First-principles data

[DFT-LDA] V-Co-Al compound VCo₃Al₂ [P4/mmm, #123]: total magnetic moment per atom = 0.21 μB per atom
[GGA-PBEsol] tetragonal SrHfO₃ [I4/mcm, #140], +1.5% biaxial strain in the (100) plane: volume = 13.8 Å³/atom
[GGA-PBEsol] KTaO₃ (potassium tantalum oxide) [Pm-3m, #221], +2.4% shear strain between [110] and [001]: average nearest-neighbor distance = 2.153 Å, shortest bond length from O to its first coordination sphere = 1.993 Å, maximum first-shell O–neighbour separation r_max = 1.993 Å
[SevenNet-l3i5 (machine-learned potential)] Ru-Al compound RuAl₂ [P4/mmm, #123]: E_f = -0.59 eV atom⁻¹
[PBEsol+DMFT] Rh-Pt-Al compound RhPtAl₂ [Cmmm, #65]: maximum long-time d-shell magnetic moment in the paramagnetic phase = 0.041 Bohr magnetons, largest instantaneous d-shell magnetic moment = 1.114 Bohr magnetons, quasiparticle mass renormalisation = 1.039
[HSE] LiRh₂Ge (lithium rhodium germanide) [Fm-3m, #225], on the lattice of LiCu2Ge: D(E) averaged from about 0.2 eV below to about 0.2 eV above E_F = 0.207 states/eV per atom, Fermi-surface average of v_F = 10.50 10⁵ m/s
[HSE] Li-In compound Li₅In₄ [P-3m1, #164]: D(E) averaged from about 0.2 eV below to about 0.2 eV above E_F = 0.146 states/eV per atom
[r2SCAN+SOC] Y-Sc-Au-Ga compound YScAu₂Ga₂ [P-3m1, #164], on the lattice of YScCu2Ga2: D(E) averaged from about 0.2 eV below to about 0.2 eV above E_F = 0.313 states/eV per atom
[r²SCAN] Hf-Ta-Nb compound HfTa₂Nb₂ [C2/m, #12] (remark: without LO-TO splitting): ω_max(Γ) = 162 cm-1
[r²SCAN] Ti-Mo-Pt compound Ti₂MoPt [Fm-3m, #225]: D(E) averaged from about 0.2 eV below to about 0.2 eV above E_F = 0.378 states/eV per atom, Fermi-surface average of v_F = 3.453 10⁵ m/s, Hill shear modulus = 96.33 GPa, Young's modulus E in the Hill approximation = 250.4 GPa, c11 = 383.1 GPa, c12 = 121.2 GPa
[GGA-PBEsol] L10 VRh: volume = 13.2 Å³/atom [measured: volume 13.58 Å³/atom (diffraction)]
[r²SCAN] Mg₂GeO₄ [Imma, #74], at 12 GPa: volume = 9.6 Å³/atom [measured: Mg2GeO4 (Fd-3m) at ambient pressure: volume 10.01 Å³/atom (diffraction)]
[r2SCAN+SOC] Co₄N (cobalt nitride) [Pm-3m, #221], +1.5% biaxial strain in the (111) plane: D(E) averaged from about 0.2 eV below to about 0.2 eV above E_F = 0.902 states/eV per atom, max. atomic spin moment m_s = 2.089 Bohr magnetons, magnitude of the largest atomic orbital magnetic moment = 0.085 Bohr magnetons [measured: Co4N (Pm-3m): ordered moment 1.75 μB (film, for Co, 17 K, polarised neutron reflectivity at 0.5 T)]
[DFT-LDA] Fe-Ga compound Fe₃Ga [Immm, #71], +2% uniaxial strain along [010]: total magnetic moment per atom = 1.29 μB per atom
[PBEsol+DMFT] PtRhB₂ (platinum rhodium boride) [I-4m2, #119], at 4.5 GPa: maximum long-time d-shell magnetic moment in the paramagnetic phase = 0.100 Bohr magnetons, largest instantaneous d-shell magnetic moment = 1.250 Bohr magnetons, quasiparticle mass renormalisation = 1.090
[HSE03] Mg-Ga compound MgGa₂ [P6/mmm, #191]: calculated energy gap = 0.00 eV
[v2-sregTM] D022 TaPd3 [I4/mmm], +3.6% uniaxial strain along [100], other dimensions held: D(E) averaged from about 0.2 eV below to about 0.2 eV above E_F = 0.385 states/eV per atom, Fermi-surface average of v_F = 5.072 10⁵ m/s
[LMBJ] ordered AlAs₀.₂₅Sb₀.₇₅ [P3m1, #156]: hole conductivity effective mass (directional harmonic mean) = 0.276 m_0
[PET-MAD-S 1.6 (machine-learned potential)] CsPN₂ [Fd-3m, #227] (remark: without LO-TO splitting): ω_max(Γ) = 1173 cm-1
[r²SCAN] BaCuGe₃ (barium copper germanide) [I4mm, #107]: D(E) averaged from about 0.2 eV below to about 0.2 eV above E_F = 0.197 states/eV per atom
[GGA-PBEsol] ordered ZnS₀.₂₅Se₀.₇₅ [P3m1, #156]: calculated minimum vertical band gap = 1.342 eV
[HSE] Ba-Sr-Bi compound BaSr₂Bi₂ [P-3m1, #164], on the lattice of BaSr2Sb2: frequency of the lowest Γ-point optical mode (negative values denote imaginary frequencies) = 51.63 cm-1
[optB88-vdW] PbSWO₆ [P3, #143]: volume = 14.5 Å³/atom
[PBEsol+DMFT] Sr-Hf-Pd-Al compound SrHfPd₂Al [I-4m2, #119]: maximum long-time d-shell magnetic moment in the paramagnetic phase = 0.000 Bohr magnetons, largest instantaneous d-shell magnetic moment = 0.720 Bohr magnetons, quasiparticle mass renormalisation = 1.007